Within PBEsol, AcSBr in P4/nmm, no. 129 (-1.2% axial strain in the [001] direction) is found to have an ε_s of 12. Within HSE06, Ga3AlP3Sb in Amm2, no. 38 is found to have a frequency of the lowest Γ-point optical mode (negative values denote imaginary frequencies) of 58.29 cm^-1. Within PBEsol, Pb3Hg2SSe4 in R3m (on the lattice of Cd3Hg2SSe4) (remark: without LO-TO splitting) is found to have a highest Γ-point phonon frequency of 240 cm^-1. cesium hexafluoroosmate(V) in R-3m, no. 166 was studied in r2SCAN+D3(BJ), where its average volume per atom equals 18 Å^3/atom. Within PBE0, Hf3Ge3N8 in R-3m (-1.5% biaxial strain in the (11-20) plane) is found to have a calculated smallest valence-to-conduction band gap at the same k-point of 3.507 eV. MgZn2O3 in I4/mmm, no. 139 (-1.6% biaxial strain parallel to (001)) was studied in HSE06, where its calculated band gap equals 3.3 eV. As measured, MgZn2O3 (alloy, P63mc) has a band gap of 3.99 eV (film, optical transmission). HfPt3S3Se5 in Pm, no. 6 was studied in rVV10 (remark: without LO-TO splitting), where its highest Γ-point phonon frequency equals 332 cm^-1. Cs2TeCl4IBr in I4mm, no. 107 was studied in r²SCAN, where its harmonic mean of the directional hole effective masses equals 1.439 m0, its frequency of the highest optical mode at Γ in the computed cell equals 261.2 cm^-1 and its mixing enthalpy with respect to I4/mmm Cs2TeCl4Br2 and I4/mmm Cs2TeCl4I2 equals 3.797 meV atom⁻¹.